Calculated properties

Eu₂SbAs (No. 166) by r2SCAN meta-GGA → formation energy -1.2 eV per atom
LaCdAsO (No. 129) by HSE06 hybrid DFT → calculated band gap 1.9 eV
CaMgGe2O6 (C2/c) by HSE06 hybrid DFT → calculated band gap 5.2 eV
Y₂Mg₃Rh₈Bi₃ (No. 123) by r2SCAN meta-GGA → formation energy -0.5 eV per atom
NaCaSb (P-62m) by r2SCAN meta-GGA → density 3.54 g/cm³, energy above competing phases -27 meV/atom, cohesive energy 2.86 eV/atom
CaMnF₄ (No. 141) by r2SCAN meta-GGA → formation energy -3.5 eV per atom
spinel HgCr₂S₄ by r²SCAN+rVV10 → magnetic moment 0.9 μB per atom; vs expt.: saturation moment per atom = 0.8571 μB (2 K, SQUID magnetometry)
CsRbV2F6 (Fm-3m) by r²SCAN+U → largest atomic moment 2.30 μB, magnetisation 0.00 T, lead of parallel spins over the best other order -29 meV per magnetic atom
RbO₃ (No. 14) by r2SCAN meta-GGA → volume 18 Å³ per atom
CsSbS₂ (No. 14) by r²SCAN+rVV10 → energy given off on taking up O2 4.71 eV per molecule, mass that the first step takes up as O2 5.0 %
YRh2O6 (P-31m), double counting: following, kelvin: 600 by PBEsol+DMFT at 600 K, paramagnetic → paramagnet's gap by DMFT 0.0 eV, mass enhancement by DMFT 1.6, electronic heat capacity coefficient γ by DMFT, per formula unit 66.5 mJ/(mol K²), paramagnet's largest lasting local moment along one axis by DMFT 0.6 μB, largest instantaneous local moment along one axis by DMFT 1.51 μB
VWP2 (P63/mmc) by r2SCAN meta-GGA → density 8.89 g/cm³, energy above competing phases -34 meV/atom, cohesive energy 5.56 eV/atom, states at Fermi level 0.56 per eV per atom